Calculated properties

| compound | space group | theory | result | observed |
|---|---|---|---|---|
| CsF4Mn | P3 | r²SCAN+U | atomic volume 21.4 Å³ per atom | CsF4Mn (P4/nmm): volume 16.66 Å³/atom (diffraction) |
| AsSU2 | R-3m | r2SCAN meta-GGA | magnetic moment per atom 1.35 μB/atom | - |